First-principles data

Co₂RuO₄ (Imma), uniaxially strained by -2% along [010] by PBE → atomic volume 10 Å³ per atom
SrCaSi (Pnma), +1% (001) biaxial strain by PBEsol → atomic volume 30 Å³ per atom; vs lab value: unstrained SrCaSi (Pnma): volume 30.63 Å³/atom (diffraction)
NaAg4Bi2 (R-3m) by PBEsol → atomic volume 23 Å³ per atom
V₆SbN₂ (P312) by LDA → atomic volume 13 Å³ per atom